r2SCAN+U gives Mo3(P2O7)2 (P-1, No. 2) a modulus of rigidity of 43 GPa and a Young's modulus (Y) of 107 GPa.
r²SCAN predicts that Ni24Ir5 (I-43m) has a bulk modulus B of 233 GPa.
HSE06 gives Zr3GeO7 (C2/c) a calculated VBM–CBM gap of 3.39 eV.
r2SCAN+rVV10 gives the (310) face of RbWO3 (Pm-3m, No. 221) a workfunction of 3.09 eV.
r²SCAN predicts that the (102) face of Cd4TeSe3 (I-42m, No. 121) has a VBM depth below vacuum of 5.82 eV.
r²SCAN predicts that the (001) surface of TiFe14Co26Ni4Cu2Ga16Ge (Pm) (remark: on the TiNi2Cu2Ga2Ge side of (001), N next to Cu and Ti, H to Ni and Ti) has a r2SCAN energy of NH3 fragments coadsorbed on neighboring sites of -1.24 eV.
HSE06 gives Ag3AlSb2S6 (R-3, No. 148) a calculated minimum vertical gap between the valence and conduction bands of 2.25 eV.
r²SCAN gives LaTi26Tc27 (Pm-3m, No. 221) a ΔEf of -0.48 eV atom⁻¹.
r²SCAN predicts that AlVN2 (P63/mmc, No. 194) has a density of 5.30 g/cm³, an energy relative to the most stable decomposition products of 127 meV/atom and an atomisation energy per atom of 5.83 eV atom⁻¹.
r²SCAN predicts that the (331) face of Co2ZrAl (Fm-3m, No. 225) has a workfunction of 3.77 eV.
r2SCAN+rVV10 predicts that Ba2YPaO6 (Fm-3m, No. 225) has a calculated VBM–CBM gap of 3.94 eV.
r2SCAN+rVV10 gives BeGa2O4 (Pnma, No. 62) a bulk modulus B of 225 GPa.
HSE06 gives Ca4TeS3 (C2/m, No. 12) a calculated minimum vertical gap between the valence and conduction bands of 2.72 eV and a calculated E_gap with SO coupling of 2.33 eV.
a Pourbaix diagram (r2SCAN, with tabulated energies of ions and oxides) predicts that Na2Th8(CN2)5N8 (R-3m, No. 166) (pH: 7) has a Pourbaix decomposition energy at pH 7 and 1.23 V of 3.17 eV atom⁻¹, a mole fraction of constituent elements other than O and H leached or evolved as gas at 1.23 V, pH 7 of 76 % and a volume of oxygen-bearing solid decomposition products relative to the original volume at 1.23 V and pH 7 of 0.7.
r2SCAN+rVV10 gives copper(I) tetrafluoroborate (Pbca, No. 61) a mean atomic volume of 11.2 A^3/atom.
r²SCAN gives HfTi3GeSi7 (P-1, No. 2) a bulk modulus B of 143 GPa.
r²SCAN predicts that CsLa6Ta11WO40 (P-1, No. 2) has a total magnetic moment per atom of 0.00 Bohr magnetons per atom.
PBEsol gives Na2TiAs2 (Ibam, No. 72) a density of 3.22 g/cm³ and an energy relative to the most stable decomposition products of 121 meV/atom.
G0W0 with spin-orbit coupling predicts that Bi4Sc3InO16 (P2, No. 3) has a calculated VBM–CBM gap of 2.42 eV.
r2SCAN+rVV10 gives Na2Th2Ir5Si5 (P4/nmm, No. 129) a total magnetic moment per atom of 0.00 Bohr magnetons per atom.
r2SCAN+U predicts that Mg4Mo2O9 (C2/c, No. 15) has a largest local moment of 0.49 Bohr magnetons, a volume magnetization μ0M of 0.15 T and an E(lowest non-FM order) − E(FM) of 0.6 meV per magnetic atom.
GW (G0W0 from r2SCAN) gives RaPo (Fm-3m, No. 225) (start: r²SCAN) a calculated VBM–CBM gap of 2.85 eV.
r2SCAN+rVV10 gives In2Se2S (R-3m, No. 166) a bulk modulus B of 38 GPa.
r²SCAN gives the (0001) face of Rh3Ir (P63/mmc, No. 194) a workfunction of 5.33 eV.
r²SCAN gives Y12Co35AlB24 (Cmmm, No. 65) (remark: the magnetic order is undecided) a largest local moment of 0.67 Bohr magnetons, a volume magnetization μ0M of 0.02 T and an absolute value of the spin polarization at EF of 3 %.
r²SCAN gives Hf3InPbB4 (P3m1, No. 156) a calculated VBM–CBM gap of 0.00 eV.
r²SCAN gives Lu2HfO4S (R-3m) a ΔEf of -3.54 eV atom⁻¹.
r²SCAN predicts that MnScTi2O6 (R3) has a bulk modulus B of 189 GPa.
r2SCAN+rVV10 gives Sr2SF2 (P-3m1, No. 164) a modulus of rigidity of 35 GPa and a Young's modulus (Y) of 89 GPa.
r²SCAN predicts that K3Au4Te4 (Pbam) has a mean atomic volume of 31.3 A^3/atom.
r²SCAN predicts that LaZr3C2N2 (R-3m, No. 166) has a mean atomic volume of 13.9 A^3/atom.
HSEsol gives KBaPtBi (Ama2) a mean atomic volume of 33.3 A^3/atom.